Calculated properties

formula & space group & system & theory & remark & result & lab value \\
\hline
TbPO4 & I4_1/amd & - & RPBE & - & elastic stiffness c33 330 GPa; elastic stiffness c44 61.7 GPa; elastic stiffness c66 17.1 GPa & - \\
Cr2GeC MAX phase & - & - & MS2 & - & lattice constant a 2.969 angstrom; unit-cell parameter c 11.962 angstrom & a = 2.954, c = 12.08 Å (MAX phase) \\
monoclinic WMgO4 & - & - & r2SCAN0 & - & static ε_r 13 & static permittivity 18 (298 K, component eps11, 5-500 kHz) \\
rock-salt AgCl & Fm-3m & - & RPBE & - & elastic stiffness c33 31.8 GPa; elastic stiffness c44 7.2 GPa; elastic stiffness c66 7.2 GPa & C44 6.25 GPa (single crystal, 293 K, ultrasonic) \\
Cu4KAsS4 & P2_1 & geometry: r2SCAN & HLE17 & - & computed energy gap 1.8 eV & - \\
Co3Sn2S2 & R-3m & - & r2SCAN0 & - & lattice constant a 5.477 angstrom; unit-cell parameter c 13.372 angstrom & a = 5.372, c = 13.197 Å (powder neutron diffraction at room temperature) \\
Cr3C2 & Pnma & - & vdW-DF3-opt2 & - & lattice constant a 5.452 angstrom; lattice parameter b 2.778 angstrom; unit-cell parameter c 11.398 angstrom & a = 5.53 Å (oP20, on the paper's own axes) \\
ZrCl3 & P63/mcm & - & DFT (LDA) & - & spin moment at the Zr site 0.00 Bohr magnetons & - \\
monoclinic MoO2 & P21/c & - & DFT (LDA) & - & ΔE_f -2.3 eV/atom & formation enthalpy -589 kJ/mol (monoclinic) \\
schafarzikite (FeSb2O4) & - & - & LAK & - & lattice constant a 8.789 angstrom; unit-cell parameter c 5.976 angstrom & a = 8.616, c = 5.921 Å (powder) \\
KLuW2O8 & C2/c & - & rVV10 & - & ΔE_f -2.7 eV/atom & - \\
cubic vacancy-ordered double perovskite Rb2TeI6 & - & - & revPBE & - & computed direct gap E_g^dir 1.85 eV & - \\
ceria (CeO2) & - & - & SCAN & - & lattice constant a 5.425 angstrom & a = 5.41 Å (fluorite, X-ray diffraction) \\
fcc Cu & - & - & LAK & - & atomic volume 12 Å³ per atom & volume 11.50 Å³/atom (diffraction) \\
orthorhombic CaBr2 & - & - & SCAN & - & ΔE_f -2.3 eV/atom & formation enthalpy -682.8 kJ/mol, or -2.359 eV/atom \\
CuBaB2O5 & C2 & - & PBEsol+U & of the electrons alone, at long wavelengths, on the crystal relaxed again in that, with a U of 7 eV on Cu & refraction index 1.86; linear birefringence 0.313 & - \\
Fe4O5 & Cmcm & - & r2SCAN+U, Reuss's bound at 300 K & - & bulk modulus 179 GPa & bulk modulus 188 GPa (high-pressure Fe4O5, powder, 300 K, synchrotron XRD in diamond-anvil cell) \\
spinel Sn3N4 & Fd-3m & - & revPBE & - & orientation-averaged shear modulus G 91.3 GPa; Young's modulus of a randomly oriented polycrystal 228 GPa; ν_iso 0.249; elastic stiffness c11 231 GPa; elastic stiffness c12 111 GPa; elastic stiffness c13 111 GPa & shear modulus 64 GPa (γ, spinel, nanoindentation) \\
rock-salt CaO & Fm-3m & - & B3LYP & - & orientation-averaged shear modulus G 78.2 GPa; Young's modulus of a randomly oriented polycrystal 190 GPa; ν_iso 0.215; elastic stiffness c11 210 GPa; elastic stiffness c12 61.4 GPa; elastic stiffness c13 61.4 GPa & shear modulus 80.59 GPa (300 K), Young's modulus 181 GPa (polycrystal, 273 K), Poisson's ratio 0.21 (lime), C11 224 GPa (cubic), C12 62.4 GPa (B1, single crystal, 295 K) \\
rock-salt VO & - & cell and ions relaxed in r2SCAN+U & r2SCANh & - & computed direct gap E_g^dir 3.29 eV & - \\
triclinic Mo2Ag2O7 & - & - & r2SCANh & - & lattice constant a 6.052 angstrom; lattice parameter b 7.535 angstrom; unit-cell parameter c 7.683 angstrom; lattice angle α 111.30 °; β angle 92.69 °; lattice angle γ 113.00 ° & a = 6.097, b = 7.507, c = 7.678 Å (295 K, powder XRD, on the paper's own axes) \\
VYbO4 & I4_1/amd & - & PBE+U & - & atomic volume 13 Å³ per atom & volume 12.87 Å³/atom (diffraction) \\
D022 Al3V & - & - & RPBE & - & spin moment at the V site 0.00 Bohr magnetons & - \\
CsCl-type CsAu & Pm-3m & - & PBE0 & - & computed energy gap 1.8 eV & optical gap 2.6 eV (CsCl type, 298 K) \\
tetragonal WBaO4 & - & - & RPBE & - & ω_max(Γ) with LO-TO splitting 894 1/cm & - \\
InCsCl3 & I4/m & - & LAK & - & atomic volume 33 Å³ per atom & - \\
perovskite SnCaO3 & - & - & PBE0 & - & orientation-averaged shear modulus G 90.6 GPa; Young's modulus of a randomly oriented polycrystal 230 GPa; ν_iso 0.272; elastic stiffness c11 308 GPa; elastic stiffness c12 104 GPa; elastic stiffness c13 120 GPa & shear modulus 88 GPa (powder, ultrasonic interferometry) \\
Cs3Sb2Br9 & P-3m1 & after r2SCAN+rVV10 structural relaxation & an optimally tuned hybrid with spin-orbit coupling & - & computed energy gap 3.0 eV & band gap 2.36 eV (trigonal) \\
IrEuGe3 & I4mm & - & HSEsol & - & ΔE_f -0.7 eV/atom & - \\
MgCaSi2O6 diopside & - & - & DFT-PBE & of the electrons alone, at long wavelengths & refraction index 1.73; linear birefringence 0.0413 & refractive index 1.685 (diopside, at 589 nm, single value for birefringent mineral), size of the birefringence 0.029 (diopside, single crystal, natural gem material) \\
α-Ta2SrO6 & - & geometry: r2SCAN & G0W0 from r2SCAN & - & computed direct gap E_g^dir 5.33 eV & band gap 4.4 eV (orthorhombic) \\
Ga4BaSe7 & Pc & after r2SCAN+rVV10 structural relaxation & G0W0 from r2SCAN, plus r2SCAN's shift by spin-orbit coupling & - & computed direct gap E_g^dir 3.00 eV & band gap 2.73 eV \\